| Formula | Space group | System | Functional | V/N [Å^3/atom] | observed |
|---|---|---|---|---|---|
| ZnSnO | R3m | - | r2SCAN+rVV10 | 17 | - |
| Y5Pt3 | Amm2 | no spin | r2SCAN meta-GGA | 25 | - |
| rhombohedral Ge₃As₂Te₆ | R3̄m | - | vdW-DF3-opt2 | 27 | - |
| monoclinic Zr₃MnN₅ | C2/m | - | r2SCAN meta-GGA | 12 | - |
| orthorhombic MoN | Cmc2₁ | - | r2SCAN meta-GGA | 10 | MoN (P63mc): volume = 10.01 Å³/atom (diffraction) |
| triclinic Cr₂InBS₆ | P1̄ | - | r2SCAN+rVV10 | 19 | - |
| tetragonal CsN₃ | - | - | r2SCAN+rVV10 | 21 | - |
| GaMoSbSe5 | P1 | - | r2SCAN+rVV10 | 26 | - |
| cubic Ir₄Ge₃ | I4̄3d | spin polarization neglected | r2SCAN meta-GGA | 15 | - |
| LaBeAs2 | P4/nmm | - | r2SCAN meta-GGA | 20 | - |
| AuCrF7 | P-1 | - | r2SCAN+U+rVV10 | 14 | - |
| orthorhombic In₂Be₃O₄ | Pca2₁ | - | r2SCAN meta-GGA | 11 | - |
| rhombohedral RhAl₃O₆ | R3 | - | r2SCAN+rVV10 | 9 | - |
| orthorhombic RuCsO₂ | Cmcm | - | r2SCAN meta-GGA | 25 | - |
| LaYb2N3 | P63/mmc | - | r2SCAN meta-GGA | 15 | - |
| tetragonal HfBa₃O₅ | P4/ncc | - | r2SCAN meta-GGA | 20 | - |